Computed values

Calculations on ReSe4W (space group P-6m2) with LDA yield an electronic density of states near the Fermi level (within about 0.2 eV) of 0.580 states/eV per atom, a maximum spin magnetic moment on a single atom of 0.001 μB and a DOS spin polarization near EF of 1.78 %.
Calculations on N2NbTi (space group P4/mmm) with r²SCAN yield an electronic density of states near the Fermi level (within about 0.2 eV) of 0.469 states/eV per atom.
Calculations on simple cubic Bi with SCAN yield an electronic density of states near the Fermi level (within about 0.2 eV) of 0.525 states/eV per atom and an average vF of 17.74 10⁵ m/s.
Calculations on Cl2HfP2Sn (space group Pm) with PBE+D3(BJ) yield an electronic density of states near the Fermi level (within about 0.2 eV) of 0.420 states/eV per atom.
Calculations on HfVSi4 (space group Amm2) (+2.25% shear strain between [100] and [010]) with PBE yield an electronic density of states near the Fermi level (within about 0.2 eV) of 0.606 states/eV per atom, an energy difference ΔE with respect to the unstrained lattice of 2.280 meV per atom and a shear component of the stress tensor of 2.217 GPa.
With WC, we obtain for rocksalt NSc (fixed HfN cell) an electronic density of states near the Fermi level (within about 0.2 eV) of 0.026 states/eV per atom.
Calculations on eta-Cu2In (space group P63/mmc) with revPBE yield an electronic density of states near the Fermi level (within about 0.2 eV) of 0.215 states/eV per atom.
Calculations on C4MoSi2W (space group P3m1) (+1% (0001) biaxial strain) with LDA yield an electronic density of states near the Fermi level (within about 0.2 eV) of 0.371 states/eV per atom.
Calculations on B6Th (space group Pm-3m) (-0.8% (001) biaxial strain) with r²SCAN yield an electronic density of states near the Fermi level (within about 0.2 eV) of 0.212 states/eV per atom, an energy difference ΔE with respect to the unstrained lattice of 2.250 meV per atom and a ⟨σ∥⟩ (tension positive) of -4.676 GPa.
Calculations on MnAs (space group P63/mmc) with rSCAN yield an electronic density of states near the Fermi level (within about 0.2 eV) of 0.472 states/eV per atom, an average vF of 4.791 10⁵ m/s, a DOS spin polarization near EF of 0.46 % and a maximum spin magnetic moment on a single atom of 3.255 μB. In the lab, it shows an ordered moment of 3.4 μB (NiAs type, for Mn).
With LDA, we obtain for AuNiSn2 (space group P-6m2) (-2.4% biaxial strain in the (0001) plane) an electronic density of states near the Fermi level (within about 0.2 eV) of 0.396 states/eV per atom.
Calculations on CoNi2Ru (space group C2/m) with PBE yield an electronic density of states near the Fermi level (within about 0.2 eV) of 1.832 states/eV per atom and an average vF of 2.031 10⁵ m/s.
With PBE, we obtain for AlC2CdZr4 (space group P-6m2) an electronic density of states near the Fermi level (within about 0.2 eV) of 0.582 states/eV per atom.
With r²SCAN, we obtain for CdCu2O4Sn (space group I4mm) an electronic density of states near the Fermi level (within about 0.2 eV) of 0.379 states/eV per atom.
Calculations on HfTaSi2 (space group Pmmm) with PBE yield an electronic density of states near the Fermi level (within about 0.2 eV) of 0.496 states/eV per atom and an average vF of 5.985 10⁵ m/s.
Calculations on PdSeTe (space group P3m1) (+2% biaxial strain in (11-20), no Poisson relaxation) with r²SCAN yield an electronic density of states near the Fermi level (within about 0.2 eV) of 0.466 states/eV per atom.
With PBE, we obtain for β-BFe (space group Pnma) (+2% biaxial strain in (001), no Poisson relaxation) an electronic density of states near the Fermi level (within about 0.2 eV) of 0.832 states/eV per atom, a DOS spin polarization near EF of -62.93 %, a maximum spin magnetic moment on a single atom of 1.317 μB and a ⟨σ∥⟩ (tension positive) of 11.87 GPa. As measured, unstrained BFe (Pnma) has an ordered moment of 1.1 μB (for Fe, 4 K, magnetisation).
Calculations on B2C2InNa (space group P-3m1) (external pressure of 1.5 GPa) with PBEsol yield an electronic density of states near the Fermi level (within about 0.2 eV) of 0.238 states/eV per atom.
With PBE+D3(BJ), we obtain for BiSe4V (space group P2/m) an electronic density of states near the Fermi level (within about 0.2 eV) of 0.541 states/eV per atom, a DOS spin polarization near EF of 46.42 % and a maximum spin magnetic moment on a single atom of 0.653 μB.
With PBE+D3, we obtain for CuO2Sn (space group P4mm) an electronic density of states near the Fermi level (within about 0.2 eV) of 0.428 states/eV per atom and an average vF of 3.437 10⁵ m/s.
Calculations on NbPt2Te6 (space group C2/m) with PBEsol yield an electronic density of states near the Fermi level (within about 0.2 eV) of 0.588 states/eV per atom.
Calculations on Ge3Ni4Si (space group Pm) ([100] axis strained uniaxially by +0.5%) with LDA yield an electronic density of states near the Fermi level (within about 0.2 eV) of 0.293 states/eV per atom.
Calculations on TlFeO3 (space group R-3c) (-3% biaxial strain in the (10-10) plane, other dimensions held) with revTPSS yield an electronic density of states near the Fermi level (within about 0.2 eV) of 0.465 states/eV per atom, a DOS spin polarization near EF of -42.11 % and a maximum spin magnetic moment on a single atom of 2.554 μB.
With r²SCAN, we obtain for PdPt3Si4 (space group Pm) ([100] axis strained uniaxially by +1.5%) an electronic density of states near the Fermi level (within about 0.2 eV) of 0.235 states/eV per atom, an energy difference ΔE with respect to the unstrained lattice of 1.863 meV per atom and a uniaxial stress σ (positive in tension) of 2.582 GPa.